DFT results

DFT (PBE) gives the (11-20) surface of Li2TaSbO6 (R-3) (5.2 Å film) an ionization potential of 6.62 eV.
DFT (PBE) predicts that a 2D sheet of Sn<sub>3</sub>S<sub>2</sub>Se<sub>4</sub> (R3, no. 146) (thickness 1 layer) (remark: doubtful) has an ionization potential of 6.21 eV.
DFT-LDA predicts that a 2D sheet of α-GeSe (2L) has an ionization potential of 4.80 eV. When GeSe (orthorhombic (GeS-type, Pnma)) is measured, the ionisation energy is 5.47 eV (photoemission).
HSE06@PBE predicts that a 2D sheet of 3R-MoTe<sub>2</sub> (R3m, no. 160) (thickness 1 layer) has an ionization potential of 4.99 eV. When MoTe2 (P63/mmc) is measured, the ionisation energy is 4.9 eV ((0001) face, photoemission).
HSE06 hybrid DFT predicts that the (11-20) AlB<sub>3</sub>P<sub>2</sub>As<sub>2</sub> surface (R3m, no. 160) (thickness t = 8.5 Å) has an ionization potential of 5.55 eV.
PBE0@PBE predicts that a sheet of 3R-WS2 (R3m) (1 layer) has an ionization potential of 6.27 eV. In the lab, WS2 (R3m) shows an ionisation energy of 5.74 eV (film, 1 layer).
r2SCAN meta-GGA gives the (001) rutile HfO<sub>2</sub> surface (P4<sub>2</sub>/mnm, no. 136) (thickness t = 4.8 Å) an ionization potential of 4.88 eV.
r2SCAN meta-GGA predicts that the (010) SnGeSi<sub>4</sub> surface (Imm2, no. 44) (d<sub>slab</sub> = 6.0 Å, hydrogen termination) has an ionization potential of 4.29 eV.
DFT (PBEsol) gives the (11-20) ordered Na<sub>0.5</sub>Li<sub>0.5</sub>Cl surface (R-3m, no. 166) (thickness t = 5.6 Å) an ionization potential of 6.17 eV.
DFT-LDA gives a (110) surface slab of BaTe (roughly 10 Å in thickness, outermost Ba sites occupied by Pb) an ionization potential of 5.52 eV.
DFT (PBEsol) predicts that the (11-20) CuPt-ordered In<sub>0.5</sub>Ga<sub>0.5</sub>P surface (thickness t = 4.0 Å) has an ionization potential of 5.51 eV.
HSE06@PBE predicts that the (001) LaNbO<sub>4</sub> surface (I4<sub>1</sub>/a, no. 88) (thickness t = 5.7 Å) has an ionization potential of 7.94 eV.
r2SCAN meta-GGA predicts that the (11-20) ordered In<sub>0.2</sub>Ga<sub>0.4</sub>Al<sub>0.4</sub>Sb surface (R3m, no. 160) (thickness t = 6.7 Å) has an ionization potential of 4.94 eV.
HSE06@PBE gives the (110) InP surface (thickness t = 10.4 Å) an ionization potential of 5.57 eV. Measurements on it find an ionisation energy of 5.69 eV ((110) face, photothreshold).
DFT (PBEsol) gives the (100) ordered GaP<sub>0.5</sub>As<sub>0.5</sub> surface (Pmn2<sub>1</sub>, no. 31) (thickness t = 5.9 Å) an ionization potential of 5.20 eV.
DFT (PBE) predicts that the (0001) beta-Ge<sub>3</sub>N<sub>4</sub> surface (P6<sub>3</sub>/m, no. 176) (thickness t = 6.2 Å) has an ionization potential of 6.21 eV.
HSE06@PBE predicts that the (110) RbAuO surface (I4/mmm, no. 139) (thickness t = 7.0 Å) has an ionization potential of 4.36 eV.
DFT-LDA gives the (11-20) Hg<sub>2</sub>ZnS<sub>2</sub>Se surface (P3m1, no. 156) (thickness t = 8.3 Å) an ionization potential of 5.91 eV.
revTPSS predicts that the (100) ordered Ba<sub>0.5</sub>Sr<sub>0.5</sub>Hf<sub>0.5</sub>Zr<sub>0.5</sub>O<sub>3</sub> surface (I-4, no. 82) (thickness t = 8.8 Å) has an ionization potential of 5.74 eV.
BLYP gives a sheet of Sn3GeO4 (remark: doubtful) an ionization potential of 5.12 eV.
DFT (PBE) gives a 2D sheet of PtS<sub>2</sub> (P-3m1, no. 164) (thickness 1 layer) an ionization potential of 6.31 eV.
DFT (PBEsol) predicts that the (100) surface of PbSn4Se5 (I4/mmm) (4.2 Å film) has an ionization potential of 4.75 eV.
HSE06@PBE gives a 2D sheet of Sb<sub>2</sub>SeTe<sub>2</sub> (R3m, no. 160) (thickness 1 layer) (remark: doubtful) an ionization potential of 5.51 eV.
LAK predicts that a 2D sheet of Bi<sub>2</sub>Te<sub>2</sub>Se (R-3m, no. 166) (3L) has an ionization potential of 4.95 eV.